First-principles data

delta-NbN was studied in RPBE (remark: doubtful: it includes the strain energy of another functional's geometry), where its E_f equals -0.80 eV atom⁻¹. As measured, NbN (phase not stated) has a formation enthalpy of -235.9 kJ/mol, or -1.222 eV/atom (298 K). ordered Sc0.5In0.5N in R-3m, #166 was studied in DFT (r2SCAN) (remark: doubtful: it includes the strain energy of another functional's geometry), where its E_f equals -1.02 eV atom⁻¹. Within rev-vdW-DF2, Pb2Si3C3Sn2 in R3m is found to have an E_f of 0.42 eV atom⁻¹. Within DFT (PBE), β-Sn3N4 (remark: doubtful: it includes the strain energy of another functional's geometry) is found to have an E_f of 0.44 eV atom⁻¹. Within DFT (PBE), HfSi3C2Ge2 in Cm, #8 (remark: doubtful: it includes the strain energy of another functional's geometry) is found to have an E_f of 0.05 eV atom⁻¹. Within PBE+D3(BJ), LiAsO3 in R3m (remark: doubtful) is found to have an E_f of -1.17 eV atom⁻¹. Within DFT (PBE), ordered Hf0.25Ti0.75Si in Pm, #6 is found to have an E_f of -0.77 eV atom⁻¹. Co3Ni2Si10 in R-3m, #166 was studied in DFT (PBEsol) (remark: doubtful: it includes the strain energy of another functional's geometry), where its E_f equals -0.54 eV atom⁻¹. SnSb2Se2Te2 in R3m, #160 was studied in rev-vdW-DF2, where its E_f equals -0.24 eV atom⁻¹. GeSiCSn in Pmm2 was studied in DFT (PBEsol) (remark: doubtful: it includes the strain energy of another functional's geometry), where its E_f equals 0.42 eV atom⁻¹. Within DFT (r2SCAN), ordered PtSi0.75Ge0.25 in Pm, #6 is found to have an E_f of -0.63 eV atom⁻¹. Al12P6As3BiSb2 in P1 was studied in DFT (PBEsol), where its E_f equals -0.35 eV atom⁻¹. Within DFT (PBE), Pb2ZrTiO6 in P4/mmm (remark: doubtful: it includes the strain energy of another functional's geometry) is found to have an E_f of -2.35 eV atom⁻¹. Within DFT (PBEsol), WP2 in P63/mmc is found to have an E_f of -0.37 eV atom⁻¹. ordered In0.5Ga0.5Se in I4cm, #108 was studied in rev-vdW-DF2, where its E_f equals -0.53 eV atom⁻¹. Pb3Zn2S3Se2 in Cm, #8 was studied in PET-OMat-S (machine-learned potential), where its E_f equals -0.55 eV atom⁻¹. W3Ti4MoSi8 in Pm was studied in rev-vdW-DF2 (remark: doubtful: it includes the strain energy of another functional's geometry), where its E_f equals -0.37 eV atom⁻¹. Within DFT (PBE), Fe7Ni in C2/m, #12 (remark: doubtful: it includes the strain energy of another functional's geometry) is found to have an E_f of 0.08 eV atom⁻¹. stishovite (SiO2) in P42/mnm, #136 was studied in rSCAN (remark: doubtful: it includes the strain energy of another functional's geometry), where its E_f equals -2.83 eV atom⁻¹. As measured, it has a formation enthalpy of -3.0207 eV/atom (stishovite, 298 K). Si4GeC3 in P-43m was studied in MACE-MPA-0 (machine-learned potential), where its E_f equals 0.15 eV atom⁻¹. Mo3ReS8 in P-6m2, #187 was studied in DFT (r2SCAN) (remark: doubtful: it includes the strain energy of another functional's geometry), where its E_f equals -0.82 eV atom⁻¹. Within DFT (PBEsol), PtCo4Al7 in Pmmm (remark: doubtful: it includes the strain energy of another functional's geometry) is found to have an E_f of -0.39 eV atom⁻¹. Within PET-OMat-S (machine-learned potential), W3MoSe8 in Cmcm (remark: doubtful: it includes the strain energy of another functional's geometry) is found to have an E_f of -0.56 eV atom⁻¹. Within rSCAN, FeTe in Cmcm, #63 (remark: doubtful: it includes the strain energy of another functional's geometry) is found to have an E_f of 0.26 eV atom⁻¹. Within DFT (r2SCAN), ordered Sn0.75Si0.25 in P-4m2, #115 is found to have an E_f of 0.11 eV atom⁻¹. Mg2SiO4 in Fd-3m, #227 was studied in DFT (PBE), where its E_f equals -2.77 eV atom⁻¹. Experiment gives Mg2SiO4 (Fd-3m) a formation enthalpy of -2130 kJ/mol (298.15 K). Hf6TaNbC8 in C2/m, #12 was studied in SevenNet-0 (machine-learned potential), where its E_f equals -0.92 eV atom⁻¹. Within MACE-MPA-0 (machine-learned potential), WTa in Cmmm is found to have an E_f of -0.07 eV atom⁻¹. Within optB88-vdW, CuIn3 in Pm-3m, #221 (remark: doubtful: it includes the strain energy of another functional's geometry) is found to have an E_f of 0.20 eV atom⁻¹. Within DFT (LDA), W3MoS4Se4 in Pm, #6 (remark: doubtful: it includes the strain energy of another functional's geometry) is found to have an E_f of -0.84 eV atom⁻¹. Within SevenNet-0 (machine-learned potential), ordered Mg0.5Zn0.5O in P3m1, #156 (ordered P3m1 structure with 33% unlike-atom pairs) is found to have an E_f of -2.07 eV atom⁻¹. Within DFT (PBEsol), K6InAuS4 in R-3 is found to have an E_f of -0.81 eV atom⁻¹.